First-principles data

crystal, space group, case, lab value, theory, remark, result
tetragonal ordered K1.5Na0.5Te, P-4m2, -, -, DFT (PBEsol), -, lowest zone-centre optic mode frequency (negative when imaginary) 49.93 1/cm; mean clamped-ion dielectric constant 3.750; direction-averaged n(0) 1.937; optical anisotropy Δn (n_e − n_o) -0.003
monoclinic Pb6SeSTe4, C2/m, -, -, DFT (PBEsol), -, v_t (polycrystal) 1.836 km/s; θ_D from the mean sound velocity 193.1 K
rhombohedral SnSrS3, R-3c, -, -, MGGAC, -, average electron effective mass 0.99 m₀
rhombohedral Si3C, R3m, at 10 GPa, -, hybrid DFT (HSE06), -, calculated energy band gap 0.00 eV
1T-SnSe2, P-3m1, "+2.25% uniaxial strain along [1-100], other dimensions held", -, rVV10, -, total energy per atom referenced to zero strain 3.772 meV/atom; uniaxial stress (tension positive) 1.939 GPa
tetragonal GaFrO2, I-42d, "-3.6% biaxial strain in the (001) plane, other dimensions held", -, HSE12, -, calculated energy band gap 5.49 eV
rhombohedral CdCaO2, R-3m, -, -, DFT (r2SCAN), -, ΔE_f -2.27 eV per atom
tetragonal TaLaSi, P4/nmm, on the lattice of LaZrSi, -, hybrid DFT (HSE06), -, electronic density of states near the Fermi level (within about 0.2 eV) 0.593 states/eV per atom
tetragonal ordered InP0.8Sb0.2, I-4, -, -, DFT-LDA, doubtful: the gap is so narrow that the bands may be crossed or inverted, calculated energy band gap 0.09 eV
cubic NbO, Pm-3m, +2% biaxial strain in the (110) plane, "unstrained NbO (Pm-3m): band gap 0 eV (a metal, no gap)", HSEsol+SOC, -, calculated energy band gap 0.00 eV
orthorhombic Al2In3P4As, Imm2, -, -, HLE16, -, average electron effective mass 0.14 m₀
orthorhombic ordered GaAs0.8P0.2, Imm2, -, -, GFN1-xTB (tight binding), -, V/N 23.7 Å3/atom
rhombohedral SnGeBi2Te5, R3m, -, -, rev-vdW-DF2, doubtful: the gap is so narrow that the bands may be inverted, hole effective mass (harmonic mean over directions) 0.329 m₀
rhombohedral ThSrI6, R-3, -, -, PET-MAD-S 1.6 (machine-learned potential), -, lowest zone-centre optic mode frequency (negative when imaginary) 27.95 1/cm
tetragonal ordered Ta0.75Nb0.25W, P4/mmm, -, -, DFT (r2SCAN), -, D_calc 16.95 g cm⁻³; mean NN distance 2.793 angstrom; unit cell dimension a 3.229 angstrom; cell parameter along the c axis 12.89 angstrom; average distance from the Nb site to its 8 nearest neighbors 2.793 angstrom
tetragonal MoAgLiO4, I-4, -, -, DFT (r2SCAN), -, lowest zone-centre optic mode frequency (negative when imaginary) 72.93 1/cm; mean clamped-ion dielectric constant 3.312; direction-averaged n(0) 1.820; optical anisotropy Δn (n_e − n_o) 0.110
tetragonal TiHfGe, I4/mmm, -, -, DFT (r2SCAN), -, calculated energy band gap 0.00 eV
trigonal Ta3Ti3C2N4, P3m1, on the lattice of Ti3V3C2N4, -, hybrid DFT (HSE06), -, calculated energy band gap 0.00 eV
cubic RuScNaH6, F-43m, -, -, DD-RSH-CAM+SOC, -, calculated lowest direct bandgap 4.723 eV
orthorhombic Zn3Se2Te, Imm2, -, -, DFT (PBEsol), -, v_t (polycrystal) 2.213 km/s; θ_D from the mean sound velocity 254.7 K
rhombohedral Mo2Ta2C3, R3m, -, -, DFT (PBEsol), -, V/N 11.5 Å3/atom
orthorhombic ordered Cs0.6Li0.4Br, Imm2, -, -, DFT (PBEsol), -, average electron effective mass 0.32 m₀
hexagonal SnZnCa, P6_3mc, at 0.5 GPa, -, PBEsol+D3(BJ), -, electronic density of states near the Fermi level (within about 0.2 eV) 0.119 states/eV per atom
orthorhombic Ir2AsPO8, Imm2, -, -, MACE-MPA-0 (machine-learned potential), -, ΔE_f -1.15 eV per atom